Computed values

| Formula | Space group | Case | Functional | Remark | Result | experiment |
|---|---|---|---|---|---|---|
| V4C2SnGe | P-6m2, No. 187 | superlattice, 1/1 stacking | PBEsol | - | calculated band gap 0.00 eV | - |
| Ta3FeNi | Cmmm, No. 65 | superlattice, 1/1 stacking | MS-PBEl | doubtful: it includes the strain energy of another functional's geometry | formation energy -0.06 eV per atom | - |
| 3R-AgAlO2 | - | - | r²SCAN | - | electron effective mass 0.52 electron masses | - |
| VCo3 | Pm-3m, No. 221 | - | r2SCAN+rVV10 | - | density of states within about 0.4 eV of the Fermi level 0.815 states/eV per atom | - |
| CaLaSe2 | P4/mmm, No. 123 | - | r²SCAN | - | formation energy -2.24 eV per atom | - |
| BaSr3In4As2P2 | I4mm, No. 107 | superlattice, 1/1 stacking | SCAN+rVV10 | doubtful: it includes the strain energy of another functional's geometry | formation energy -0.85 eV per atom | - |
| KAgBr2 | Pmmm, No. 47 | superlattice, 3/3 stacking | PET-OMat-S+D3(BJ) (machine-learned potential) | - | volume 28.9 Å³ per atom | - |
| Ta2RhAuCo2Cd2 | P-4m2, No. 115 | superlattice, 2/2 stacking | PBEsol+DMFT | - | largest lasting moment of a d shell in the paramagnet 0.802 μB; largest instantaneous moment of a d shell 1.544 μB; mass enhancement of the quasiparticles 1.907 | - |
| Ag5Pd5Sn2 | Pmma | 2 + 2 superlattice | r²SCAN | - | reflectance at 589 nm 62.92 %; refractive index at 589 nm 1.889; extinction coefficient at 589 nm 3.468; refractive index at 193 nm 1.223; extinction coefficient at 193 nm 1.579 | - |
| SrRhNiBiSb | Pma2, No. 28 | superlattice, 2/2 stacking | PBEsol | - | calculated band gap 0.00 eV | - |
| Pt5Sn | Cmmm, No. 65 | - | PBEsol | - | volume 15.7 Å³ per atom | - |
| ZrTa3AlSn | Aem2, No. 39 | superlattice, 1/1 stacking | r²SCAN | - | density 11.29 g/cm³; mean distance to the nearest neighbour 2.737 Å; lattice constant a 9.330 Å; lattice constant b 5.426 Å; lattice constant c 9.058 Å; mean distance from Sn to its 10 nearest neighbours 2.845 Å | - |
| HfZrCu2Sn4 | P4mm | - | PET-OMat-S (machine-learned potential) | - | shear modulus (Hill average) 39.53 GPa; Young's modulus (Hill average) 103.8 GPa; elastic constant C11 149.1 GPa; elastic constant C12 70.33 GPa; elastic constant C13 68.45 GPa; elastic constant C33 123.5 GPa | - |
| Nb3TaTiMo2 | R-3m, No. 166 | superlattice, 2/2 stacking | BEEF-vdW | - | formation energy -0.08 eV per atom | - |
| BaSbO3 | C2/m, No. 12 | - | SevenNet-0 (machine-learned potential) | - | volume 15.7 Å³ per atom | - |
| Sc3InS6 | R3 | - | PET-OMat-S (machine-learned potential) | - | bulk modulus 78 GPa | - |
| ZrTaC2 | R-3m, No. 166 | superlattice, 1/1 stacking | AM05 | - | density of states within about 0.4 eV of the Fermi level 0.279 states/eV per atom | - |
| Ir2Co3Ni3 | Pmn2_1, No. 31 | superlattice, 2/2 stacking | r²SCAN | - | density of states within about 0.4 eV of the Fermi level 0.931 states/eV per atom; spin polarisation near the Fermi level -46.42 %; largest spin moment on one atom 2.038 μB | - |
| PtAlIn | P4/mmm | 2 + 2 superlattice | HSE06 | - | density of states within about 0.4 eV of the Fermi level 0.325 states/eV per atom | - |
| Zr3Ta3Al2 | R32, No. 155 | - | r²SCAN | - | formation energy -0.12 eV per atom | - |
| MoWCo8Pt2 | P-4m2, No. 115 | superlattice, 1/1 stacking | AM05 | doubtful | magnetic moment 0.65 μB per atom | - |
| Hf4MnFe3 | P4/mmm, No. 123 | - | PBEsol | - | spin polarisation near the Fermi level -14.67 %; largest spin moment on one atom 0.437 μB | - |
| Y6AsPTe4 | P2/m, No. 10 | superlattice, 1/1 stacking | r²SCAN | - | volume 27.4 Å³ per atom | - |
| MnV2Mo | Immm, No. 71 | - | RPA@r2SCAN | - | formation energy -0.11 eV per atom | - |
| NbS2 | P6_3mc, No. 186 | - | r2SCAN+D3(BJ) | - | volume 19.5 Å³ per atom | - |
| GaSe | - | isolated sheet, parallel-stacked bilayer, Se on top of Se | PBEsol+D3(BJ) | - | electron affinity 3.82 eV | - |
| Co2GaGe | Fm-3m, No. 225 | - | r²SCAN | - | magnetic moment 0.35 μB per atom | - |
| Cu2SnBi | P-6m2 | - | PET-MAD-S 1.6 (machine-learned potential) | - | volume 20.0 Å³ per atom | - |
| TaNbCr3Co | P2/c, No. 13 | superlattice, 2/2 stacking | MACE-MPA-0 (machine-learned potential) | - | volume 13.6 Å³ per atom | - |
| beta-Ti | - | - | WC | - | density of states within about 0.4 eV of the Fermi level 2.296 states/eV per atom | - |
| B2 PdAl | Pm-3m | - | r²SCAN | - | Poisson's ratio (Hill average) 0.345; longitudinal speed of sound in a polycrystal 5.651 km/s; transverse speed of sound in a polycrystal 2.745 km/s; elastic Debye temperature 379.2 K | - |
| NiAs-type TiS | - | - | HSE06 | - | volume 14.4 Å³ per atom | volume 15.18 Å³/atom (diffraction) |